DFT results

Task: estimate the PBE result for Ni$_{2}$Pt (Immm).
Answer: a 2.667 Å, b-axis length 3.617 Å, c-axis lattice parameter 7.845 Å, crystal density 13.71 g/cm3 and mean nearest-neighbour (NN) spacing 2.575 Å

Task: estimate the PBEsol result for GeSi$_{3}$O$_{8}$ (Pmmm) ((001) biaxial strain, ε = +1.6%).
Answer: a 2.778 Å, b-axis length 6.100 Å, c-axis lattice parameter 6.005 Å, crystal density 4.650 g/cm3, mean nearest-neighbour (NN) spacing 1.808 Å and shortest O–neighbor distance in the first coordination shell 1.782 Å

Task: estimate the PBEsol result for Co3NiSi4 (R3) (-2% biaxial strain in the (0001) plane).
Answer: a 6.091 Å, c-axis lattice parameter 7.774 Å, crystal density 6.937 g/cm3, mean nearest-neighbour (NN) spacing 2.281 Å, shortest Si–neighbor distance in the first coordination shell 2.269 Å and largest Si–ligand distance in the first coordination shell 2.759 Å

Q: What does PBE+D3(BJ) give for BiSb$_{3}$Se$_{2}$Te$_{4}$ (R3m)?
A: The a is 4.216 Å, the c-axis lattice parameter is 58.83 Å, the crystal density is 6.837 g/cm3, the mean nearest-neighbour (NN) spacing is 3.002 Å, the shortest Bi–neighbor distance in the first coordination shell is 3.040 Å and the largest Bi–ligand distance in the first coordination shell is 3.068 Å.

Task: estimate the PBEsol result for Mg$_{4}$CaBaAs$_{4}$ (P2/m) ((001) biaxial strain, ε = -0.8%).
Answer: a 7.319 Å, b-axis length 4.369 Å, c-axis lattice parameter 7.666 Å, crystal density 3.890 g/cm3, mean nearest-neighbour (NN) spacing 2.748 Å and shortest Ba–neighbor distance in the first coordination shell 3.205 Å

Q: What does PBEsol give for AlIn$_{4}$P$_{5}$ (Cm) (uniaxially strained by -2.25% along [010])?
A: The a is 13.61 Å, the b-axis length is 4.006 Å, the c-axis lattice parameter is 10.07 Å, the crystal density is 4.428 g/cm3, the mean nearest-neighbour (NN) spacing is 2.464 Å and the shortest P–neighbor distance in the first coordination shell is 2.369 Å.

Task: estimate the PBEsol result for BaY2MnO5 (Immm).
Answer: a 3.757 Å, b-axis length 5.740 Å, c-axis lattice parameter 11.42 Å, crystal density 6.068 g/cm3 and mean nearest-neighbour (NN) spacing 2.206 Å

Q: What does r²SCAN give for CuVCl$_{2}$F (C2/m)?
A: The a is 8.002 Å, the b-axis length is 6.834 Å, the c-axis lattice parameter is 6.739 Å, the crystal density is 3.814 g/cm3, the mean nearest-neighbour (NN) spacing is 2.243 Å and the angle between the a and c axes of the conventional cell is 105.0 deg.

Task: estimate the PBEsol result for NbTaC$_{2}$ (P4/mmm) ((110) biaxial strain, ε = +0.75%).
Answer: a 3.150 Å, c-axis lattice parameter 4.475 Å, crystal density 11.14 g/cm3, mean nearest-neighbour (NN) spacing 2.216 Å, shortest C–neighbor distance in the first coordination shell 2.216 Å and largest C–ligand distance in the first coordination shell 2.238 Å

Task: estimate the LDA result for NbTa$_{3}$C$_{4}$ (R$\bar{3}$m).
Answer: a 3.129 Å, c-axis lattice parameter 30.68 Å, crystal density 13.10 g/cm3, mean nearest-neighbour (NN) spacing 2.209 Å, shortest Ta–neighbor distance in the first coordination shell 2.203 Å and largest Ta–ligand distance in the first coordination shell 2.215 Å

Q: What does PBE+U give for Ga$_{3}$NiKO$_{6}$ (P$\bar{1}$)?
A: The a is 7.713 Å, the b-axis length is 7.891 Å and the c-axis lattice parameter is 8.215 Å.

Q: What does PBEsol give for TaNbSiGe (Pmm2) (at 3 GPa)?
A: The a is 3.187 Å, the b-axis length is 8.094 Å, the c-axis lattice parameter is 4.913 Å, the crystal density is 9.816 g/cm3, the mean nearest-neighbour (NN) spacing is 2.652 Å and the shortest Si–neighbor distance in the first coordination shell is 2.634 Å.

Q: What does PBEsol give for AuCoAs (P-62m) (at 5 GPa)?
A: The a is 7.211 Å, the c-axis lattice parameter is 2.889 Å, the crystal density is 12.67 g/cm3, the mean nearest-neighbour (NN) spacing is 2.517 Å, the largest Co–ligand distance in the first coordination shell is 2.889 Å and the dilatation ΔV/V is -3.343 %.

Q: What does r²SCAN+D3(BJ) give for AlB7P8 (Pmm2)?
A: The a is 3.271 Å, the b-axis length is 14.56 Å, the c-axis lattice parameter is 5.754 Å, the crystal density is 2.123 g/cm3, the mean nearest-neighbour (NN) spacing is 1.880 Å and the shortest B–neighbor distance in the first coordination shell is 1.731 Å.

Q: What does r²SCAN give for TiZrSr$_{2}$O$_{6}$ (Fm$\bar{3}$m) ((111) biaxial strain, ε = -2%)?
A: The a is 7.996 Å, the crystal density is 5.336 g/cm3, the mean nearest-neighbour (NN) spacing is 2.122 Å, the shortest O–neighbor distance in the first coordination shell is 1.940 Å, the largest O–ligand distance in the first coordination shell is 2.058 Å and the strain component in the direction normal to (111) is 1.644 %.

Q: What does PBE give for Al$_{4}$Ga$_{4}$N$_{7}$As (Pm) (uniaxially strained by -1.6% along [100])?
A: The a is 5.598 Å, the b-axis length is 3.266 Å, the c-axis lattice parameter is 11.00 Å, the crystal density is 4.696 g/cm3, the mean nearest-neighbour (NN) spacing is 1.956 Å and the shortest N–neighbor distance in the first coordination shell is 1.863 Å.

Task: estimate the LDA result for SnTiS$_{4}$ (I$\bar{4}$) (uniaxially strained by +3% along [001]).
Answer: a 5.199 Å, c-axis lattice parameter 10.49 Å, crystal density 3.452 g/cm3, mean nearest-neighbour (NN) spacing 2.275 Å, shortest S–neighbor distance in the first coordination shell 2.249 Å and largest S–ligand distance in the first coordination shell 2.406 Å

Task: estimate the LDA result for RePt9 (P-6m2).
Answer: a 2.728 Å, c-axis lattice parameter 22.81 Å, crystal density 21.93 g/cm3, mean nearest-neighbour (NN) spacing 2.705 Å, shortest Pt–neighbor distance in the first coordination shell 2.650 Å and largest Pt–ligand distance in the first coordination shell 2.812 Å

Q: What does PBE give for Pd5CdAs (P4/mmm) (-1.5% uniaxial strain along [001])?
A: The a is 4.072 Å, the c-axis lattice parameter is 6.981 Å, the crystal density is 10.32 g/cm3, the mean nearest-neighbour (NN) spacing is 2.613 Å, the shortest Pd–neighbor distance in the first coordination shell is 2.510 Å and the largest Pd–ligand distance in the first coordination shell is 2.879 Å.
In the lab, unstrained Pd5CdAs (P4/mmm) shows a = 3.976, c = 6.987 Å (powder XRD).

Q: What does PBEsol give for SiGe (P3m1) (-0.75% uniaxial strain along [0001])?
A: The a is 3.918 Å, the c-axis lattice parameter is 19.23 Å, the crystal density is 3.924 g/cm3, the mean nearest-neighbour (NN) spacing is 2.387 Å, the shortest Si–neighbor distance in the first coordination shell is 2.357 Å and the largest Si–ligand distance in the first coordination shell is 2.405 Å.

Q: What does PBE+U give for V2CrMnO6 (P21/m)?
A: The a is 5.125 Å, the b-axis length is 7.603 Å, the c-axis lattice parameter is 5.331 Å and the angle between the a and c axes of the conventional cell is 91.20 deg.

Q: What does PBE give for Mo$_{3}$Ti$_{3}$Hf$_{2}$N$_{8}$ (Pm) (P = 5 GPa)?
A: The a is 6.055 Å, the b-axis length is 3.034 Å, the c-axis lattice parameter is 8.967 Å, the crystal density is 9.078 g/cm3, the mean nearest-neighbour (NN) spacing is 2.101 Å and the shortest N–neighbor distance in the first coordination shell is 2.058 Å.

Task: estimate the r²SCAN result for AlZr (P4/mmm) (uniaxially strained by +1.6% along [001]).
Answer: a 3.022 Å, c-axis lattice parameter 4.231 Å, crystal density 5.081 g/cm3, mean nearest-neighbour (NN) spacing 3.007 Å, shortest Zr–neighbor distance in the first coordination shell 3.007 Å and largest Zr–ligand distance in the first coordination shell 3.022 Å
In experiments on unstrained AlZr (Cmcm), the density is 5.022 g/cm³ (X-ray density).

Task: estimate the PBE result for SnIn$_{2}$ZnO$_{6}$ (P$\bar{6}$m2) (P = 3 GPa).
Answer: a 3.531 Å, c-axis lattice parameter 11.93 Å, crystal density 6.570 g/cm3, mean nearest-neighbour (NN) spacing 2.049 Å, shortest Sn–neighbor distance in the first coordination shell 1.981 Å and largest Sn–ligand distance in the first coordination shell 2.039 Å